{"compound": "α-magnesium pyrovanadate", "space_group": "#14", "system": "-1% uniaxial strain along [010]", "method": "r²SCAN+D3(BJ)-ATM", "average volume per atom [Å3/atom]": 11.5, "observed": "unstrained Mg2V2O7 (P21/c): volume 11.74 Å³/atom (diffraction)"}
{"compound": "Cu2HgPbS3Se", "space_group": "#1", "system": "P1 order with 67% unlike pairs", "method": "DFT (r2SCAN)", "average volume per atom [Å3/atom]": 23.0}